Calculated properties

We ran HSE06+D3 on As2Se3 (space group No. 12) (pressure: 4.5 GPa) and found that its unit-cell edge length a is 12.86 Å, its unit cell dimension b is 3.657 Å, its c-axis length is 9.047 Å, its density is 6.067 g/cm^3, its average nearest-neighbor distance ⟨dNN⟩ is 2.472 Å and its shortest Se–neighbor distance in the first coordination shell is 2.414 Å. Experiment gives As2Se3 (C2/m) a = 13.37, b = 3.73, c = 9.31 Å (powder, diffraction, on the paper's own axes). Experiment gives As2Se3 (amorphous) at ambient pressure a density of 4.63 g/cm³.
We ran PET-OMat-S (machine-learned potential) on Pb3SnS4 (space group No. 15) and found that its cell volume per atom is 26.5 Å^3/atom.